Computed values

Nb$_3$WO$_8$ [C2/m] (-2.25% biaxial strain in the (001) plane) was studied in LDA, where its density of states within about 0.4 eV of the Fermi energy equals 0.424 states/eV per atom.
Within LDA, a 2D form of SnSe (+4.8% biaxial strain in its plane) is found to have an ionization energy of 5.05 eV.
When FePd (P4/mmm) is measured, a = 2.73, c = 3.73 Å (L1_0, small primitive tetragonal cell). Within PBE, L10 FePd [P4/mmm] is found to have a unit-cell parameter a of 2.709 angstrom, a c-axis length of 3.772 angstrom, a theoretical density of 9.737 g cm⁻³ and an avg. NN distance r$_{NN}$ of 2.688 angstrom.
In experiments on SrSnO3 (Pnma) at ambient pressure, the volume is 13.13 Å³/atom (diffraction). cubic SrSnO$_3$ [Pm-3m] (at 4 GPa) was studied in r2SCAN, where its V/N equals 13.2 Å^3/atom.
Al$_7$CCl$_{12}$ [R-3] was studied in PET-MAD-S 1.6 (machine-learned potential), where its V/N equals 21.3 Å^3/atom.
As measured, unstrained SbSI (paraelectric, Pnma) has a smallest direct gap of 1.88 eV (along c, 298 K, E parallel to c, absorption edge). paraelectric SbSI [Pnma] (+1.2% uniaxial strain along [010]) was studied in rev-vdW-DF2, where its theoretical direct band gap equals 1.609 eV.
ThCr2Si2-type BaCo$_2$As$_2$ [I4/mmm] was studied in PET-OMat-S (machine-learned potential), where its V/N equals 20.0 Å^3/atom.
SiC$_2$ [P-3m1] (+1% biaxial strain in the (0001) plane) was studied in r2SCAN, where its theoretical direct band gap equals 2.362 eV.
Within PBEsol, a sheet of Re2Se2STe is found to have a density of states within about 0.2 eV of the Fermi energy of 0.251 states/eV per atom.
PbAs$_2$O$_6$ [P-31m] was studied in PET-OMat-S (machine-learned potential), where its bulk elastic modulus equals 114 GPa.
Within MACE-MPA-0 (machine-learned potential), AgCuIn [Imma] is found to have a bulk elastic modulus of 73 GPa.
Within PBE, ordered ZrS$_{1.25}$Se$_{0.75}$ [Pm] is found to have an electron effective mass of 0.57 m_e.
An isolated sheet of FeAlP2S6 (uniaxially strained by -1.2% along a shortest lattice vector) was studied in PBEsol, where its avg. NN distance r$_{NN}$ equals 2.136 angstrom, its geometric thickness (center to center of the outermost atoms) equals 3.030 angstrom, its minimum first-shell coordination distance d$_{min}$ of Fe equals 2.443 angstrom, its longest Fe bond length in the first coordination shell equals 2.459 angstrom and its in-plane transverse strain equals 0.375 %.
Ga$_3$Al$_3$P$_5$As [P3m1] (+1% biaxial strain in the (0001) plane) was studied in RPBE, where its electron effective mass equals 0.17 m_e.
ordered Sn$_{0.5}$Ge$_{0.5}$Se$_{0.5}$Te$_{0.5}$ [Pm] (+3.6% shear strain between [100] and [010]) was studied in LDA (remark: doubtful: the gap is so narrow that the bands may be inverted), where its hole eff. mass (directional harmonic avg.) equals 0.257 m_e.
In the lab, Fe (Im-3m) shows a shear modulus of 81 GPa (industrial pure iron). In the lab, Fe (bcc, Im-3m) shows a Young's modulus of 200 GPa (average). Fe [Fm-3m] was studied in WC, where its density of states within about 0.2 eV of the Fermi energy equals 1.584 states/eV per atom, its Fermi-surface average of v$_F$ equals 3.852 10⁵ m/s, its near-E$_F$ spin polarization equals -6.91 %, its G$_H$ equals 185.3 GPa, its polycrystalline Young's modulus (Hill) equals 416.4 GPa and its stiffness matrix element C11 equals 353.6 GPa.
ordered In$_{0.5}$Al$_{0.5}$As$_{0.5}$Sb$_{0.5}$ [Pmm2] was studied in GW (G0W0 from PBE), where its theoretical electronic band gap equals 0.62 eV.
ordered ScIn$_{0.5}$Al$_{0.5}$O$_3$ [R3] was studied in SevenNet-l3i5 (machine-learned potential), where its bulk elastic modulus equals 172 GPa.
CuAlO$_2$ [I-42d] (+0.8% biaxial strain in the (001) plane) was studied in PBE (remark: doubtful), where its density of states within about 0.2 eV of the Fermi energy equals 0.069 states/eV per atom.
Within PBE, HfTaC$_2$ [R-3m] (-1.5% biaxial strain in the (0001) plane) is found to have an out-of-plane strain ε$_⊥$ for the (0001) orientation of 0.906 %.
C$_3$Si$_5$ [Pm] was studied in PBE, where its V/N equals 12.8 Å^3/atom.
ordered Ga$_{0.5}$Al$_{0.5}$As [P3m1] was studied in r2SCAN, where its unit-cell parameter a equals 4.000 angstrom, its c-axis length equals 19.76 angstrom, its theoretical density equals 4.486 g cm⁻³ and its avg. NN distance r$_{NN}$ equals 2.453 angstrom.
VSn$_2$S$_4$Se$_2$ [P3m1] was studied in PBEsol, where its density of states within about 0.2 eV of the Fermi energy equals 0.311 states/eV per atom, its near-E$_F$ spin polarization equals 76.97 % and its max. atomic spin moment m$_s$ equals 1.490 μ_B.
Within r2SCAN, NiCu3 [P-6m2] (remark: doubtful: it includes the strain energy of another functional's geometry) is found to have a ΔH$_f$ of 0.03 eV atom⁻¹.